Computed values

We ran r2SCAN on cubic KLiMgSn (F-43m, #216) and found that its volume is 25 Å^3/atom.
When tetragonal Li2O2Zn (I-42d, #122) is calculated with r2SCANh, the volume is 10 Å^3/atom.
We ran HSE06+D3 on hexagonal AuNaTe (P63/mmc, #194) and found that its volume is 24 Å^3/atom. In the lab, it shows a volume of 25.54 Å³/atom (diffraction).
We ran r2SCAN on orthorhombic CaMnO4Si (Pnma, #62) and found that its volume is 13 Å^3/atom.
We ran PBE on YOsCl (P4/nmm) (no spin) and found that its volume is 24 Å^3/atom.
We ran PBE on CsCl-type InPd and found that its volume is 18 Å^3/atom.
We ran PBE on orthorhombic CsIF6 (cesium hexafluoroiodate(V)) (Cmcm, #63) and found that its volume is 38 Å^3/atom.
We ran r2SCAN+U on LiO6Si2V clinopyroxene (C2/c, #15) and found that its volume is 10 Å^3/atom. In the lab, it shows a volume of 10.33 Å³/atom (293 K, diffraction).
We ran r2SCAN+rVV10 on cubic AgSc2Se4 (Fd-3m, #227) and found that its volume is 25 Å^3/atom.
We ran r2SCAN on tetragonal Bi2NiTi4 (I4/mcm, #140) (spin-unpolarized) and found that its volume is 19 Å^3/atom.
We ran r2SCAN+rVV10 on tetragonal Hg3O (P42/ncm, #138) and found that its volume is 24 Å^3/atom.
When tetragonal Be2Nb4SiTi (I4/mcm, #140) is calculated with r2SCAN, the volume is 15 Å^3/atom.
We ran r2SCAN+D4 on triclinic Cl13H3N2Si2 (P1, #1) and found that its volume is 24 Å^3/atom.
When trigonal Hf2KLuO6 (P-3m1, #164) is calculated with PBE, the volume is 13 Å^3/atom.
When half-Heusler LiMgP (F-43m) is calculated with PBE, the volume is 18 Å^3/atom.
We ran PBEsol on hexagonal HfNi9Ti2 (P63/mmc, #194) and found that its volume is 12 Å^3/atom.